Simulation summary

r²SCAN predicts that PaTe (R-3m) has a cell volume per atom of 30.1 Å3/atom.
r2SCAN+rVV10 gives tetragonal Cd7Te6Br2 (P-4m2, No. 115) a mh* along the heaviest direction of 29.74 m_e, a separation ΔE between the top valence band and the next lower band at the hole band edge of 0.00 eV, a minimum interband spacing to the next-higher band over near-edge electron states of 0.81 eV, a smallest energy separation to the next band among states near the valence band maximum of 0.00 eV and an average in-plane electron effective mass of 0.12 m_e.
r²SCAN gives trigonal Mg2PbP2 (P-3m1, No. 164) an ion-clamped dielectric constant (r²SCAN) of 12.94.
r²SCAN gives Ba4AgPbP (P4/mmm) a magnetization M of 0.05 Bohr magnetons per atom.
PBEsol predicts that tetragonal Sc2TiIrPt2 (P4mm, No. 99) has an enthalpy of formation of -1.03 eV/atom.
PBEsol, of the electrons alone, at long wavelengths gives NaScF4 (P4/nbm) a refractive index of 1.540 and a double refraction of 0.062. In experiments on NaScF4 (hexagonal), the refractive index is 1.431 (at 589 nm, in the basal plane).
r2SCAN+rVV10 predicts that AuCu3-type ThSn3 (without spin polarization) has a calculated Eg of 0.00 eV. Measurements on ThSn3 (L1_2, Pm-3m) find a band gap of 0 eV (a metal, no gap).
r²SCAN gives orthorhombic Pb(OH)Cl (Pnma, No. 62) a cell volume per atom of 17.6 Å3/atom. In the lab, Pb(OH)Cl (Pnma) shows a volume of 17.33 Å³/atom (diffraction).
PBEsol gives hexagonal Cs2Mo3Te3 (P-6m2, No. 187) a cell volume per atom of 31.1 Å3/atom.
Boltzmann transport with scattering in proportion to the density of states (r2SCAN's bands fitted to HSE06's, with spin-orbit coupling) predicts that monoclinic Mo3Se2S4 (C2/c, No. 15) (temperature: 600, bands: hse06, doping: 21) has a Seebeck coefficient at 600 K and an electron concentration of 10²¹ cm⁻³ with a scattering rate proportional to the density of states of -66 uV/K and a Seebeck coefficient at 600 K and a hole concentration of 10²¹ cm⁻³ with a scattering rate proportional to the density of states of 12 uV/K.
r²SCAN gives monoclinic SrBiAs (P2_1/m, No. 11) a ρ_calc of 6.69 g/cm3, an energy above the convex hull of competing phases of 52 meV/atom, a cohesive energy Ec of 3.12 eV/atom and an electronic density of states at the Fermi level N(EF) of 0.27 per eV per atom.
PBEsol gives hexagonal Au2Al6Si (P-62m, No. 189) (wavelength: 633, thickness: 10) a volume-normalized absorption cross-section of a small spherical particle in water, averaged over λ = 700–1350 nm of 1.8 μm² per μm³ and a ⟨ε2^inter⟩ (λ = 800–2500 nm) of 71.0.